compound, symmetry, case, theory, remark, result, measured
SrAg2InGe, "Imm2, no. 44", -, PBEsol, -, Θ_D (elastic) 221.5 K, -
MgY2F8, "C2/m, no. 12", +3% uniaxial strain along [010], r2SCAN, without LO-TO splitting, highest Γ-point phonon frequency 613 1/cm, -
ordered Al0.25Ga0.75As0.25Sb0.75, "Pmm2, no. 25", -, PBEsol, -, bulk modulus B_0 56 GPa, -
tellurium (Te), "P3221, no. 154", -, PET-OMat-S+D3(BJ) (machine-learned potential), without LO-TO splitting, highest Γ-point phonon frequency 167 1/cm, "Te (hexagonal (trigonal) tellurium, P3121): highest zone-centre phonon = 141.1 cm⁻¹ (Raman)"
Li4CuBr5, "R3m, no. 160", -, HSE06, -, calculated minimum direct energy gap 3.374 eV, -
KRb2YI6, "R-3, no. 148", -, PBEsol+D3(BJ)-ATM, doubtful: it relaxed to a cell whose proportions differ from the given one's by over 8%, average volume per atom 43 Å³ per atom, -
LiNa2BN2, "I4/mmm, no. 139", -, TASK, doubtful, hole conductivity effective mass (directional harmonic mean) 3.060 m_0, -
Cu2MgSiS4, I-42m, -, r2SCAN, -, Voigt–Reuss–Hill shear modulus 32.61 GPa; E_Hill 86.34 GPa; C11 114.0 GPa; C12 72.26 GPa; C13 66.06 GPa, -
CaAg2S2, "P-3m1, no. 164", -, PBEsol, -, average volume per atom 20 Å³ per atom, -
ordered AgScS0.5Se1.5, "C2, no. 5", -, LDA, doubtful: it includes the strain energy of another functional's geometry, E_form -0.9 eV per atom, -
Fe6CoNi2Pd3, "C2/m, no. 12", -, EAM (force field), -, Voigt–Reuss–Hill shear modulus 47.82 GPa; E_Hill 129.8 GPa; highest phonon frequency at q = 0 for the cell used in the calculation 269.3 1/cm; mixing enthalpy with respect to Cmmm Fe2NiPd and Cmmm Fe2CoPd 0.071 meV atom⁻¹; Poisson's ratio from the Hill-averaged bulk and shear moduli 0.357; longitudinal wave velocity of the polycrystalline aggregate 4.836 km/s, -
Cs2AgTaSe4, "Fddd, no. 70", -, HSE06, -, calculated band gap 3.0 eV, -
ZrOHI, "R-3m, no. 166", on the lattice of ThOHI, HSE06+D3(BJ), -, calculated minimum direct energy gap 3.445 eV, -
Sr2Au4ZnAgAl4, "C2/m, no. 12", -, PBEsol, -, electronic DOS in a window of about ±0.4 eV centered on the Fermi energy 0.340 states/eV per atom, -
ScZnAlO4, R3m, -, rigid-ion Morse (force field), without LO-TO splitting, highest Γ-point phonon frequency 795 1/cm, -
YNbS4, "P2/c, no. 13", on the lattice of LaNbS4, PBEsol, -, frequency of the lowest Γ-point optical mode (negative values denote imaginary frequencies) 74.85 1/cm, -
Rb2KTcO4, "I-4, no. 82", -, revPBE0, -, calculated minimum direct energy gap 3.203 eV, -
W2Ru3Ir3, P-6m2, -, r2SCAN, -, average volume per atom 14 Å³ per atom, -
Pt3Ni2Au, "P4/mmm, no. 123", at 10 GPa, PBEsol, without LO-TO splitting, highest Γ-point phonon frequency 271 1/cm, -
yttrium orthoniobate (YNbO4), "P2/c, no. 13", -, CAM-B3LYP, -, calculated band gap 8.2 eV, "YNbO4 (C2/c): band gap = 4.1 eV (powder, absorption edge and luminescence excitation)"
K2BaTa2O7, "I4/mmm, no. 139", at 4 GPa, TPSSh, -, calculated minimum direct energy gap 3.377 eV, -
RbKNaF3, Imm2, -, LDA, doubtful: it includes the strain energy of another functional's geometry, mixing enthalpy with respect to Immm RbNa2F3 and Immm RbK2F3 25.08 meV atom⁻¹, -
WTe3Se8, "R-3m, no. 166", at 4 GPa, rVV10, -, electronic DOS in a window of about ±0.4 eV centered on the Fermi energy 0.420 states/eV per atom, -
Zr2S, "P63/mmc, no. 194", -, HSE06, -, average volume per atom 20 Å³ per atom, -